Computed values

compound & space group & system & theory & result & experimental value \\
\hline
In$_3$Al$_2$P$_4$Bi & R3m & - & PET-MAD-S 1.6 (machine-learned potential) & stiffness matrix element C44 26.79 GPa; polycrystalline Poisson's ratio ν (Hill average) 0.298; longitudinal sound velocity v$_l$ (polycrystalline) 4.624 km s⁻¹; transverse sound velocity v$_t$ of the polycrystalline aggregate 2.479 km s⁻¹; elastic-constant Debye temperature T$_D$ 278.9 K & - \\
LaYAgAl & P4mm & - & PBEsol & volume 24.6 Å3/atom & - \\
MgCdZn$_2$O$_4$ & I$\bar{4}$m2 & (001) in-plane biaxial strain of +3% & MACE-MPA-0 (machine-learned potential) & E$_{strain}$ 9.854 meV atom⁻¹; mean in-plane normal stress in the tension-positive convention 4.523 GPa & - \\
L12 TiRh$_3$ & - & - & PET-MAD-S 1.6 (machine-learned potential) & volume 14.0 Å3/atom & volume = 13.96 Å³/atom (diffraction) \\
Mg$_4$ZnS$_2$Se$_3$ & Imm2 & +1.5% equibiaxial strain in (001), other strain components zero & r2SCAN & lowest optical-branch frequency at the BZ center (negative for an imaginary mode) 55.63 1/cm; average high-frequency dielectric constant 4.385; n$_{avg}$ (long-wavelength limit, mean over directions) 2.094 & - \\
SnZnS$_2$ & R3m & (0001) in-plane biaxial strain of +0.75% & LC-ωPBE & calculated minimum vertical band gap 6.057 eV & - \\
NiPtAl$_2$ & Fm$\bar{3}$m & - & PBEsol & ΔH$_f$ -0.83 eV atom⁻¹ & - \\
MgZrCo & Cmcm & - & HSE06 & bulk elastic modulus 75 GPa & - \\
Y2ZrN3 & P-3m1 & at 12 GPa & HSE06 & lowest optical-branch frequency at the BZ center (negative for an imaginary mode) 150.7 1/cm & - \\
Au$_3$Cu$_5$ & Cmmm & (001) in-plane biaxial strain of +2.4% & LDA & electronic density of states near the Fermi level (within about 0.2 eV) 0.247 states/eV per atom; E$_{strain}$ 5.843 meV atom⁻¹; mean in-plane normal stress in the tension-positive convention 2.643 GPa & - \\
Sc2ZnGeN4 & I-4 & +0.8% biaxial strain in the (110) plane & PBEsol & E$_{strain}$ 1.136 meV atom⁻¹; mean in-plane normal stress in the tension-positive convention 1.804 GPa & - \\
FeCuC5N6O & I4mm & +1.2% biaxial strain in the (001) plane & HSE06 & largest on-site spin moment 0.806 μB; E$_{strain}$ 2.890 meV atom⁻¹; mean in-plane normal stress in the tension-positive convention 1.877 GPa & - \\